DFT results

| Crystal | Space group | Method | Result | lab value |
|---|---|---|---|---|
| KAsO<sub>3</sub> | #71 | PBEsol | cell volume per atom 19 Å3/atom | KAsO3 (P21/c): volume = 17.39 Å³/atom (300 K, diffraction) |
| Pt<sub>3</sub>O<sub>8</sub> | #148 | vdW-DF2 | DOS within ~0.4 eV of E<sub>F</sub> 0.636 states/eV per atom | - |